MoCo2Al3 (P4/mmm)
functional: DFT-PBEsol
energy of formation: -0.4 eV/atom

InAl3N3Sb (Cm, monoclinic)
functional: DFT (LDA)
remark: doubtful: it includes the strain energy of another functional's geometry
energy of formation: -0.8 eV/atom

Ta3Mo4 (I4/mmm, tetragonal)
functional: r2SCAN+SOC
remark: doubtful: it includes the strain energy of another functional's geometry
energy of formation: -0.2 eV/atom

Mo5Ga2C3 (R-3m, rhombohedral)
functional: PET-OMat-S (machine-learned potential)
energy of formation: -0.1 eV/atom

Ni2PdCuIn2 (P-6m2, hexagonal)
functional: DFT-HSE06
energy of formation: -0.1 eV/atom

In4B2N3As3 (P3m1, trigonal)
functional: DFT-PBEsol
energy of formation: 0.3 eV/atom

ordered Hf1.5Zr0.5SiTe (P3m1, trigonal)
functional: DFT-r2SCAN
energy of formation: -0.9 eV/atom

TaO2 (P-3m1)
functional: HSE06+D3(BJ)
energy of formation: -2.2 eV/atom

Co6CdHg2Si3 (Cmmm)
functional: DFT-r2SCAN
remark: doubtful: a missing or small moment may come from starting with too little spin, or none
energy of formation: 0.0 eV/atom

Al4B2As5Sb (P3m1, trigonal)
functional: DFT-PBEsol
energy of formation: 0.0 eV/atom

KMn2Cl7 (Cmmm, orthorhombic)
functional: DFT-r2SCAN
remark: not the ground state
energy of formation: -1.5 eV/atom

VNi7Ge2 (I4/mmm, tetragonal)
functional: DFT-PBEsol
energy of formation: -0.2 eV/atom

Ti2Co (I4/mcm, tetragonal)
functional: DFT-PBEsol
energy of formation: -0.3 eV/atom

Ti8Pt (I4/mmm, tetragonal)
functional: DFT-r2SCAN
energy of formation: -0.2 eV/atom

Be2Ge2P3Bi (C2, monoclinic)
functional: DFT-r2SCAN
energy of formation: -0.1 eV/atom

ordered K1.5Rb1.5H2Cl (C2, monoclinic)
functional: vdW-DF2
energy of formation: -1.0 eV/atom

C2H4N2O2 (P2_1/c, monoclinic)
functional: MACE-MPA-0+D3(BJ) (machine-learned potential)
energy of formation: -0.6 eV/atom
measured: formation enthalpy -331 kJ/mol (from enthalpy of combustion)

Li3PdGa2Al3 (P-62m, hexagonal)
functional: DFT (LDA)
remark: doubtful: it includes the strain energy of another functional's geometry
energy of formation: -0.4 eV/atom

Ag3CuSe2 (R-3m, rhombohedral)
functional: PET-OMAD-S (machine-learned potential)
energy of formation: 0.1 eV/atom

Ga3AlBN5 (R3m, rhombohedral)
functional: DFT-r2SCAN
energy of formation: -0.7 eV/atom

Mg2Ga2Te2Se3 (P-3m1, trigonal)
functional: r2SCAN+rVV10
energy of formation: -0.8 eV/atom

InAl3AsSb3 (Pmm2)
functional: SOGGA11
energy of formation: -0.2 eV/atom

MgZnPbCrO6 (R3, rhombohedral)
functional: DFT-PBEsol
energy of formation: -1.7 eV/atom

Au3Cu (Pmmn, orthorhombic)
functional: rMS-RPBEl
energy of formation: 0.0 eV/atom
measured: Au3Cu (phase not stated): formation enthalpy -16.1 kJ/mol (298 K)